Simulation summary

formula  symmetry  system  expt.  functional  calculated min. direct gap [eV]
defect chalcopyrite CdAl₂Se₄  #82  +1.6% equibiaxial strain in (001), other strain components zero  unstrained CdAl2Se4 (I-4): band gap 3.08 eV (13 K, optical energy gap)  DFT (r2SCAN)  2.522
rhombohedral Be2 Cd3 Se4 Te1  #160  uniaxial [0001] strain of +3%  -  MN12-SX  0.617